Calculated properties

Calculations on cubic Zr₇MnPt₈Sn₈ [F4̄3m, no. 216] with DFT (r2SCAN) yield a theoretical energy band gap of 0.0 eV.
With r2SCANh, we obtain for rhombohedral Ga₃₁BiAs₈P₂₄ [R3m, no. 160] a theoretical energy band gap of 1.0 eV.
With DFT (r2SCAN), we obtain for hexagonal YHf₂Re₆ [P6₃/mmc, no. 194] a theoretical energy band gap of 0.0 eV.
With hybrid DFT (HSE06), we obtain for trigonal Na₂Ti₄O₉ [P3̄c1, no. 165] a theoretical energy band gap of 4.8 eV.
With r2SCAN+rVV10, we obtain for Al2VTe4 [R-3m] a theoretical energy band gap of 0.7 eV.
Calculations on monoclinic Ca₂Fe₂N₃ [C2/m, no. 12] with hybrid DFT (HSE06) yield a theoretical energy band gap of 1.4 eV.
With hybrid DFT (HSE06), we obtain for monoclinic ZnTiN₂ [Cm, no. 8] a theoretical energy band gap of 3.1 eV.
Calculations on orthorhombic Mg₂SiO₄ [Pmma, no. 51] with DFT (r2SCAN) yield a theoretical energy band gap of 4.5 eV. Experimentally, Mg2SiO4 (Pnma) has an optical gap of 8.4 eV (optical absorption and reflectivity).